Calculated properties

rVV10+U run on U3O8 in Cmmm, started as Cmmm finished: volume = 16.2 Å³/atom; vs experiment: U3O8 (C222): volume 15.08 Å³/atom (diffraction)
GGA-PBEsol run on Ir7Ni5 in Pmm2 finished: density = 17.87 g/cm³, mean distance to the nearest neighbour = 2.555 Å, lattice constant a = 2.668 Å, lattice constant b = 7.895 Å, lattice constant c = 7.232 Å, mean distance from the Ir site to its 12 nearest neighbours = 2.632 Å
r²SCAN run on Ta3WS6 in R3 (remark: doubtful: it includes the strain energy of another functional's geometry) finished: energy of formation = -0.91 eV/atom
rVV10 run on In4PbGe3Te4 in Pm, +2.25% biaxial strain in the (001) plane, other dimensions held finished: energy relative to the unstrained cell = 7.983 meV/atom, mean in-plane stress, positive in tension = 1.563 GPa
BEEF-vdW run on ordered Ge0.8Sn0.2Se0.4Te0.6 in R3m finished: mean electron mass = 0.27 m_e
AM05 run on TiCo4Ge3 in I4/mmm finished: density of states within about 0.2 eV of the Fermi level = 0.952 states/eV per atom, spin polarisation near the Fermi level = -48.59 %, largest spin moment on one atom = 0.600 μB
HSE06 run on CsKGe2P2 in P3m1 finished: calculated smallest direct gap = 1.081 eV, median energy of the optical transitions = 4.289 eV
PET-OMat-S+D3(BJ) (machine-learned potential) run on RbLiSe in P4/nmm, -1.2% uniaxial strain along [100] finished: lowest optical phonon at the zone centre (negative if imaginary) = 71.35 cm⁻¹